Simulation summary

crystal & space group & case & functional & result & measured \\
\hline
orthorhombic molybdenum disilicide (MoSi$_{2}$) & #66 & - & r2SCAN & shear elastic modulus 181 GPa; Young's modulus E 427 GPa & MoSi2 (I4/mmm): Young's modulus 440 GPa (at room temperature); MoSi2 (tetragonal, I4/mmm): shear modulus 166.5 GPa (about 96% dense, 6.041 g/cc) \\
OsW2Te4 & P-1 & temperature: 600, bands: hse06, carriers: holes, doping: 19 & phonons at Γ and the response to a field (r2SCAN) & static dielectric constant used in AMSET 16.2; effective polar optical phonon energy 19 meV & - \\